compound & space group & system & functional & result & measured \\
\hline
triclinic YScTl$_{2}$Se$_{4}$ & P$\bar{1}$, No. 2 & chemically ordered, P2/m & r2SCAN & unit-cell parameter a 4.068 Å; lattice constant b 7.049 Å; length of lattice vector c 8.074 Å; density 6.435 g/cm^3; avg. NN distance r$_{NN}$ 2.908 Å & - \\
tetragonal V$_{3}$Ta$_{5}$ & P4/mmm, No. 123 & +1% equibiaxial strain in (001) & r2SCAN & unit-cell parameter a 3.219 Å; length of lattice vector c 12.74 Å; density 13.30 g/cm^3; avg. NN distance r$_{NN}$ 2.743 Å; minimum first-shell distance around V 2.735 Å; distance from V to its farthest first-shell neighbor 2.759 Å & - \\
Pb$_{2}$SSe & - & 2D form & PBEsol & unit-cell parameter a 4.249 Å; lattice constant b 4.257 Å; avg. NN distance r$_{NN}$ 2.721 Å; out-of-plane distance between the outermost atoms 2.773 Å; minimum first-shell distance around S 2.668 Å; distance from S to its farthest first-shell neighbor 3.078 Å & - \\
orthorhombic V$_{5}$B$_{6}$ & Cmmm, No. 65 & +1.2% equibiaxial strain in (001) & r2SCAN & unit-cell parameter a 3.002 Å; lattice constant b 21.40 Å; length of lattice vector c 3.014 Å; density 5.479 g/cm^3; avg. NN distance r$_{NN}$ 1.988 Å; minimum first-shell distance around V 2.218 Å & V5B6 (Cmmm): a = 2.974 Å (quoted experiment, on the paper's own axes) \\
TiSe2 & P63mc & - & r2SCAN+D3(BJ) & unit-cell parameter a 3.536 Å; length of lattice vector c 12.29 Å; density 5.134 g/cm^3; avg. NN distance r$_{NN}$ 2.546 Å; minimum first-shell distance around Ti 2.544 Å; distance from Ti to its farthest first-shell neighbor 2.550 Å & TiSe2 (hexagonal, P-3m1): density 5.26 g/cm³ \\
tetragonal CClN & I4mm, No. 107 & - & HSE06+D3 & unit-cell parameter a 5.119 Å; length of lattice vector c 5.654 Å; density 1.378 g/cm^3; avg. NN distance r$_{NN}$ 1.306 Å; minimum first-shell distance around C 1.157 Å; distance from C to its farthest first-shell neighbor 1.157 Å & - \\
Y4CoNi3Sn2 & Cm & -1.5% biaxial strain in the (010) plane & r2SCAN & unit-cell parameter a 7.597 Å; lattice constant b 7.681 Å; length of lattice vector c 7.073 Å; density 6.917 g/cm^3; avg. NN distance r$_{NN}$ 2.604 Å; minimum first-shell distance around Sn 2.704 Å & - \\
orthorhombic Ba$_{2}$CaAu & Pmmn, No. 59 & -2.4% equibiaxial strain in (100) & r2SCAN & unit-cell parameter a 4.347 Å; lattice constant b 11.05 Å; length of lattice vector c 7.267 Å; density 4.868 g/cm^3; avg. NN distance r$_{NN}$ 3.174 Å; minimum first-shell distance around Ca 2.952 Å & - \\
trigonal Hf$_{3}$SSe$_{2}$Te$_{3}$ & P3m1, No. 156 & -0.8% equibiaxial strain in (0001) & r2SCAN+rVV10 & unit-cell parameter a 3.800 Å; length of lattice vector c 19.50 Å; density 7.546 g/cm^3; avg. NN distance r$_{NN}$ 2.728 Å; minimum first-shell distance around Hf 2.540 Å; distance from Hf to its farthest first-shell neighbor 2.853 Å & - \\
GdMnRuGe2 & I-4m2 & +1% biaxial strain in the (001) plane & PBEsol & unit-cell parameter a 4.047 Å; length of lattice vector c 10.48 Å; density 8.867 g/cm^3; avg. NN distance r$_{NN}$ 2.574 Å; minimum first-shell distance around Gd 3.129 Å; distance from Gd to its farthest first-shell neighbor 3.311 Å & - \\
antiperovskite Sc$_{3}$InN & - & - & r2SCAN & unit-cell parameter a 4.455 Å; density 4.954 g/cm^3; avg. NN distance r$_{NN}$ 2.412 Å & a = 4.448 Å (cubic) \\
Cu3AsS4 & I-42m & - & r2SCAN & unit-cell parameter a 5.258 Å; length of lattice vector c 10.47 Å; density 4.517 g/cm^3; avg. NN distance r$_{NN}$ 2.265 Å; minimum first-shell distance around S 2.256 Å; distance from S to its farthest first-shell neighbor 2.299 Å & a = 5.29, c = 10.465 Å (X-ray powder photographs), density 4.4 g/cm³ (luzonite) \\
Hf2NbWC4 & C2/m & - & r2SCAN & unit-cell parameter a 10.64 Å; lattice constant b 3.185 Å; length of lattice vector c 5.514 Å; density 12.30 g/cm^3; avg. NN distance r$_{NN}$ 2.235 Å; angle β between the conventional lattice vectors a and c 99.92 degrees & - \\
monoclinic Ca$_{2}$Pt$_{2}$GaSn$_{3}$ & Cm, No. 8 & 1.5 GPa & r2SCAN & unit-cell parameter a 10.71 Å; lattice constant b 4.380 Å; length of lattice vector c 7.304 Å; density 8.683 g/cm^3; avg. NN distance r$_{NN}$ 2.771 Å; minimum first-shell distance around Ca 2.949 Å & - \\
tetragonal CsRbRuCl$_{4}$Br$_{2}$ & I$\bar{4}$m2, No. 119 & - & PBEsol & unit-cell parameter a 7.259 Å; length of lattice vector c 9.890 Å; density 3.957 g/cm^3; avg. NN distance r$_{NN}$ 2.634 Å & - \\
monoclinic SnAu$_{2}$SbBi$_{2}$ & Cm, No. 8 & 2 GPa & PBEsol & unit-cell parameter a 8.049 Å; lattice constant b 4.700 Å; length of lattice vector c 8.805 Å; density 11.15 g/cm^3; avg. NN distance r$_{NN}$ 2.854 Å; minimum first-shell distance around Sn 2.812 Å & - \\
beta-acetonitrile (C$_{2}$H$_{3}$N) & - & 2 GPa & HSE06+D3 & unit-cell parameter a 5.676 Å; lattice constant b 5.011 Å; length of lattice vector c 7.420 Å; density 1.292 g/cm^3; avg. NN distance r$_{NN}$ 1.111 Å; minimum first-shell distance around N 1.154 Å & C2H3N (Cmc21): a = 6.187, b = 5.282, c = 7.887 Å (206 K, diffraction, on the paper's own axes) \\
rhombohedral TiVMo$_{2}$O$_{6}$ & R3, No. 146 & - & r2SCAN & unit-cell parameter a 4.900 Å; length of lattice vector c 15.14 Å; density 6.119 g/cm^3; avg. NN distance r$_{NN}$ 2.001 Å; minimum first-shell distance around Ti 1.965 Å; distance from Ti to its farthest first-shell neighbor 2.109 Å & - \\
cubic VSi & P2$_{1}$3, No. 198 & - & r2SCAN & unit-cell parameter a 4.711 Å; density 5.020 g/cm^3; avg. NN distance r$_{NN}$ 2.376 Å; shortest interatomic distance involving V 2.376 Å & - \\
Rh8Cu & I4/mmm & at 4 GPa & r2SCAN & unit-cell parameter a 7.998 Å; length of lattice vector c 3.776 Å; density 12.19 g/cm^3; avg. NN distance r$_{NN}$ 2.657 Å; minimum first-shell distance around Rh 2.654 Å; distance from Rh to its farthest first-shell neighbor 2.680 Å & - \\
TaTi2O6 & P-31m & P-31m order with 67% unlike pairs & r2SCAN & unit-cell parameter a 4.990 Å; length of lattice vector c 4.462 Å; density 6.431 g/cm^3; avg. NN distance r$_{NN}$ 1.994 Å & - \\
monoclinic Cd$_{5}$HgO$_{6}$ & C2/m, No. 12 & - & r2SCAN & unit-cell parameter a 5.828 Å; lattice constant b 10.07 Å; length of lattice vector c 5.826 Å; density 8.860 g/cm^3; avg. NN distance r$_{NN}$ 2.341 Å; angle β between the conventional lattice vectors a and c 109.7 degrees & - \\
tetragonal NbMo$_{2}$CrN$_{2}$ & P4mm, No. 99 & - & PBEsol & unit-cell parameter a 3.033 Å; length of lattice vector c 7.560 Å; density 8.708 g/cm^3; avg. NN distance r$_{NN}$ 2.074 Å; minimum first-shell distance around N 1.989 Å; distance from N to its farthest first-shell neighbor 2.156 Å & - \\
monoclinic Mg$_{2}$PbZnTe$_{4}$ & Pm, No. 6 & ε_[100] = +1.5%, uniaxial & r2SCAN & unit-cell parameter a 7.728 Å; lattice constant b 4.512 Å; length of lattice vector c 8.717 Å; density 5.019 g/cm^3; avg. NN distance r$_{NN}$ 2.759 Å; minimum first-shell distance around Mg 2.787 Å & - \\
cubic MnCo$_{7}$ & Fm$\bar{3}$m, No. 225 & - & PBEsol & unit-cell parameter a 6.925 Å; density 9.352 g/cm^3; avg. NN distance r$_{NN}$ 2.448 Å; minimum first-shell distance around Mn 2.448 Å; distance from Mn to its farthest first-shell neighbor 2.448 Å & - \\
monoclinic Y$_{2}$Zr$_{2}$O$_{7}$ & C2/m, No. 12 & - & HSE06 & unit-cell parameter a 6.892 Å; lattice constant b 9.496 Å; length of lattice vector c 5.563 Å; density 4.376 g/cm^3; avg. NN distance r$_{NN}$ 2.021 Å; angle β between the conventional lattice vectors a and c 100.1 degrees & - \\
hexagonal WNi$_{3}$ & P6$_{3}$/mmc, No. 194 & +3.6% equibiaxial strain in (11$\bar{2}$0) & r2SCAN & unit-cell parameter a 5.145 Å; length of lattice vector c 4.393 Å; density 12.25 g/cm^3; avg. NN distance r$_{NN}$ 2.455 Å; minimum first-shell distance around Ni 2.454 Å; distance from Ni to its farthest first-shell neighbor 2.658 Å & - \\
TcPt3O6 & Cmmm & - & r2SCAN & unit-cell parameter a 6.743 Å; lattice constant b 9.798 Å; length of lattice vector c 3.426 Å; density 11.43 g/cm^3; avg. NN distance r$_{NN}$ 2.018 Å; minimum first-shell distance around O 1.980 Å & - \\
rhombohedral Mg$_{3}$Hg$_{4}$Se$_{2}$Te$_{5}$ & R3m, No. 160 & ε_[0001] = -1.6%, uniaxial & HSE06 & unit-cell parameter a 4.543 Å; length of lattice vector c 75.84 Å; density 6.141 g/cm^3; avg. NN distance r$_{NN}$ 2.730 Å; minimum first-shell distance around Te 2.772 Å; distance from Te to its farthest first-shell neighbor 2.834 Å & - \\
orthorhombic Hf$_{3}$SiO & Cmcm, No. 63 & 1.5 GPa & r2SCAN & unit-cell parameter a 3.420 Å; lattice constant b 10.92 Å; length of lattice vector c 8.336 Å; density 12.36 g/cm^3; avg. NN distance r$_{NN}$ 2.338 Å; minimum first-shell distance around Si 2.646 Å & - \\
n = 2 Ruddlesden–Popper Ba$_{3}$Hf$_{2}$S$_{7}$ & - & - & HSE06 & unit-cell parameter a 4.958 Å; length of lattice vector c 25.54 Å; density 5.255 g/cm^3; avg. NN distance r$_{NN}$ 2.675 Å; minimum first-shell distance around Ba 3.106 Å; distance from Ba to its farthest first-shell neighbor 3.529 Å & - \\
ordered Ba$_2$Cu$_2$Te$_{0.5}$S$_{0.5}$Se$_2$ & #2 & - & r2SCAN & unit-cell parameter a 6.624 Å; lattice constant b 7.371 Å; length of lattice vector c 8.547 Å; density 5.867 g/cm^3; avg. NN distance r$_{NN}$ 2.655 Å & - \\